Simulation summary

compound  space group  system  functional  remark  result  experiment
fcc Li(001) surface  -  17.2 Å slab  r²SCAN  doubtful: it includes the strain energy of another functional's geometry  surface energy 0.50 J/m2  -
wurtzite AlP(11-20) surface  P6_3mc, hexagonal  13.5 Å slab  DFT-LDA  -  theoretical band-gap energy 1.64 eV  bulk AlP (F-43m): band gap 2.45 eV (300 K, indirect)
Co2B  I4/mcm  (101) surface, 6.4 Å film  DFT-LDA  -  theoretical band-gap energy 0.00 eV  bulk Co2B (I4/mcm): band gap 0 eV (a metal, no gap)
Nb2CN  Imm2, orthorhombic  B_C, 12.5% B-doped  r²SCAN  -  D(E) averaged from about 0.4 eV below to about 0.4 eV above EF 0.526 states/eV per atom  -
PdNiTe4  C2/m  (010) surface, 6.0 Å film  GGA-PBE  -  D(E) averaged from about 0.2 eV below to about 0.2 eV above EF 0.676 states/eV per atom  -
InGaPAs  R3m, rhombohedral  V_Ga^{×}, 28-atom supercell  GGA-PBE  -  mean outward relaxation of the nearest neighbours around the defect -0.209 Å; maximum change in position of a host atom 0.285 Å  -
1T-CrTe2  P-3m1, trigonal  2D sheet, 4 ML  vdW-DF  -  D(E) averaged from about 0.2 eV below to about 0.2 eV above EF 0.523 states/eV per atom; spin polarisation near the Fermi level 44.74 %; maximum spin magnetic moment on a single atom 2.757 μ_B  -
hcp In  P63/mmc  -  GGA-PBEsol  -  D(E) averaged from about 0.4 eV below to about 0.4 eV above EF 0.468 states/eV per atom  -
MgCdZn2O4  P3m1, trigonal  Zn_Cd^{×}, 32-atom supercell  DFT-LDA  -  theoretical widest band gap in the vicinity of the Fermi level 0.709 eV; theoretical energy of the lowest unoccupied state relative to the highest occupied state 0.709 eV  -
InSb(010) surface  Pmmn, orthorhombic  9.1 Å slab  r2SCAN+D3(BJ)  -  work function φ 4.59 eV  InSb (zinc blende, F-43m): work function 4.77 eV
simple cubic Ge  Pm-3m  Bi substituting for Ge, 1 in 32  GGA-PBE  -  substitution energy E_sub 0.54 eV  -
Ti2AlN MAX phase  -  -  GGA-PBEsol  -  a 2.965 Å; unit-cell edge length c 13.52 Å; mass density 4.411 g/cc; average nearest-neighbor distance 2.250 Å; shortest interatomic contact 2.062 Å  a = 2.987 Å (powder, X-ray diffraction), density 4.31 g/cm³ (H phase, 298 K, from X-ray lattice parameters)
FeB-type HfSi(100) surface  -  3.4 Å slab  SevenNet-0 (machine-learned potential)  -  surface energy 2.31 J/m2  -
LiF(110) surface  -  21.3 Å slab  HSE06@PBE  -  ionisation energy 8.99 eV  LiF (Fm-3m): ionisation energy 12 eV (photoemission threshold, Eg + Ea)
AuCuFe2Bi2  -  (001) thin film, approx. thickness 8 Å, P instead of the outermost Bi  GGA-PBE  -  work function φ 4.29 eV  -
ZnGeN2  R3m, rhombohedral  O_N (next to 3 Ge and 1 Zn), site fraction 1/14  DFT-LDA  doubtful: it includes the strain energy of another functional's geometry  substitution energy E_sub -0.67 eV  -
B1 HfN  -  V_Hf^{×}, 32-atom supercell  TPSS  -  D(E) averaged from about 0.4 eV below to about 0.4 eV above EF 0.277 states/eV per atom  -
TaGe2  -  (0001) thin film, approx. thickness 9 Å, As instead of the outermost Ge  WC  -  D(E) averaged from about 0.2 eV below to about 0.2 eV above EF 0.411 states/eV per atom  -
AlBN2  -  2D sheet  optB88-vdW  -  theoretical widest band gap in the vicinity of the Fermi level 3.862 eV; theoretical energy of the lowest unoccupied state relative to the highest occupied state 3.862 eV  -
zinc-blende BN(110) surface  -  3.8 Å slab  GGA-PBEsol  -  average nearest-neighbor distance 1.482 Å; slab thickness between the outermost nuclei 2.608 Å; shortest interatomic contact 1.452 Å  -
VSnS2Se2  Pm  sheet, 2 layers  PBE+D3(BJ)  doubtful  maximum spin magnetic moment on a single atom 0.925 μ_B  -
Al2SbAs  P4mm, tetragonal  -  PBE+D3(BJ)  -  cell volume per atom 23.2 Å3/atom  -
CuAlH4  Cmmm, orthorhombic  -  GGA-PBE  -  theoretical band-gap energy 0.00 eV  -
YZrPt2(010) surface  Amm2, orthorhombic  7.0 Å slab  PW91  -  work function φ 3.02 eV  -